Simulation summary

r2SCAN+D3 predicts that monoclinic potassium lead chloride in #14 (remark: it relaxed far from the starting structure) has an enthalpy of formation of -1.7 eV atom⁻¹. HSE gives aragonite-type barium carbonate a calculated band-gap energy of 6.3 eV. r2SCAN+D3 gives cubic scandium(III) fluoride in #221 an atomic volume of 16 Å3/atom. In experiments on ScF3 (Pm-3m), the volume is 16.15 Å³/atom (300 K, diffraction). DFT-LDA gives Pb2VO2(SeO3)2Cl in P21 an a of 8.158 angstrom, a b-axis length of 5.209 angstrom, a c-axis length of 10.421 angstrom and a lattice angle β of 111.35 °. When it is measured, a = 8.333, b = 5.317, c = 10.71 Å (single crystal, 293 K, single-crystal X-ray diffraction, on the paper's own axes). GGA-PBE gives tetragonal thulium nickel borocarbide in #139 an enthalpy of formation of -0.5 eV atom⁻¹. BEEF-vdW gives cubic praseodymium dihydride an enthalpy of formation of -0.6 eV atom⁻¹. Experimentally, PrH2 (Fm-3m) has a formation enthalpy of -49.8 kcal/mol (from dissociation pressures). DFT-LDA predicts that Heusler MnNi2Sn has an a of 5.886 angstrom. When it is measured, a = 6.059 Å (D0_3). PET-OMat (a learned potential that was trained on PBE), at its own relaxed structure and not DFT's gives gamma-indium(II) selenide an enthalpy of formation of -0.5 eV atom⁻¹. Experiment gives it a formation enthalpy of -118 kJ/mol (rhombohedral, 298 K). vdW-DF3-opt2 gives zinc-blende ZnTe an a of 6.126 angstrom. Experiment gives it a = 6.101 Å. r2SCAN+D4 gives monoclinic potassium ytterbium double tungstate an a of 10.595 angstrom, a b-axis length of 10.239 angstrom, a c-axis length of 7.472 angstrom and a lattice angle β of 130.74 °. mTASK predicts that 2H-molybdenum(IV) selenide in #194 (r2SCAN+rVV10 optimized structure) has a calculated smallest valence-to-conduction band separation at the same k-point of 1.58 eV. Experimentally, it has a smallest direct gap of 1.42 eV (bulk). HSE gives monoclinic Ag2GeIn2Se6 in #9 an enthalpy of formation of -0.5 eV atom⁻¹. rev-vdW-DF2 gives Ta2AlC MAX phase in P63/mmc (remark: the same as without the splitting, since it is a metal in rev-vdW-DF2) a highest vibrational frequency at Γ including longitudinal-transverse optical splitting of 666 cm-1. revPBE predicts that iridarsenite (iridium diarsenide) has a calculated band-gap energy of 0.8 eV. In experiments on it, the optical gap is 1.0 eV (arsenopyrite type, powder, 298 K, approximate value, diffuse reflectance). r²SCAN gives beta-NaFeO2-type zinc germanium dinitride an enthalpy of formation of -0.3 eV atom⁻¹. r2SCAN+D3 predicts that pyrite-type PtSb2 in Pa-3 has an elastic stiffness c33 of 256 GPa, an elastic stiffness c44 of 59.8 GPa and an elastic stiffness c66 of 59.8 GPa. Experiment gives PtSb2 (Pa-3) a C44 of 59 GPa (pyrite, single crystal, 298 K, ultrasonic pulse-echo). r2SCAN+rVV10 gives CeCu2Si2 in I4/mmm a Ce spin moment of 0.78 μB. As measured, it has an ordered moment of 0.1 μB (for Ce, spin-density wave, stoichiometric, approximate, neutron scattering). HSE06+D3 predicts that tetragonal K2Se6Sn2Zn in #130 has an atomic volume of 28 Å3/atom. Measurements on K2Se6Sn2Zn (P4/ncc) find a volume of 29.55 Å³/atom (293 K, diffraction). optB86b-vdW gives infinite-layer LaNiO2 an a of 3.933 angstrom and a c-axis length of 3.355 angstrom. When LaNiO2 (P4/mmm) is measured, a = 3.958, c = 3.363 Å (infinite-layer tetragonal, 300 K, powder XRD). vdW-DF2 gives orthorhombic calcium zirconium trioxide in #62 an effective isotropic shear modulus μ of 84.6 GPa, an E_iso of 212 GPa, a polycrystalline Poisson's ratio ν of 0.255, an elastic stiffness c11 of 277 GPa, an elastic stiffness c12 of 80.8 GPa and an elastic stiffness c13 of 101 GPa. When it is measured, the Young's modulus is 180 GPa (ceramic). BEEF-vdW predicts that defect chalcopyrite HgIn2Te4 in #82 has an a of 6.465 angstrom and a c-axis length of 12.783 angstrom. As measured, it has a = 6.186, c = 12.37 Å (defect chalcopyrite (uncertain), 298 K). revPBE predicts that K2Te in Fm-3m has an atomic volume of 49 Å3/atom. In experiments on K2Te (Fm-3m), the volume is 45.15 Å³/atom (diffraction). revTPSS gives hexagonal Al3Pd2Sm in #191 an atomic volume of 18 Å3/atom. Experiment gives Al3Pd2Sm (P6/mmm) a volume of 17.76 Å³/atom (diffraction). r2SCANh predicts that calciotantite (CaO11Ta4) has an atomic volume of 13 Å3/atom. Measurements on it find a volume of 12.81 Å³/atom (diffraction).